GW (G₀W₀@PBE) run on InGa3N4 (space group P3m1) finished: computed Eg (direct) = 1.458 eV [experimental value: InGa3N4 (alloy, P63mc): band gap 2.55 eV (film, 105 nm, 295 K, optical transmission)]
PBEsol run on GaAlO3 (space group R3m) finished: computed Eg (direct) = 2.958 eV [experimental value: GaAlO3 (alloy, R-3c): band gap 6.45 eV (film, XPS energy-loss onset)]
MACE-MPA-0 (machine-learned potential) run on GeSi4C4Sn (space group Imm2), (001) in-plane biaxial strain of +2% finished: volume per atom = 13 Å³ per atom
PBE+D3(BJ) run on Hf3V2Se10 (space group P-3m1), (0001) in-plane biaxial strain of -3% (remark: doubtful) finished: mean density of states in a window of roughly ±0.4 eV centred on EF = 0.411 states/eV per atom, maximum spin magnetic moment on a single atom = 1.129 μB, elastic strain energy = 15.96 meV/atom
rev-vdW-DF2 run on PbTaCSn (space group R3m) finished: mean density of states in a window of roughly ±0.2 eV centred on EF = 0.603 states/eV per atom
r²SCAN run on α-caustic soda (space group Cmcm) finished: computed VBM–CBM gap = 3.4 eV
PBEsol run on O3-NaScO2 (remark: doubtful) finished: hole effective mass (harmonic mean over directions) = 0.965 m_0
GFN1-xTB (tight binding) run on WCo2Ni2Si7 (space group R3m), +0.5% biaxial strain in the (0001) plane (remark: doubtful: it relaxed to a cell whose proportions differ from the given one's by over 8%) finished: volume per atom = 16 Å³ per atom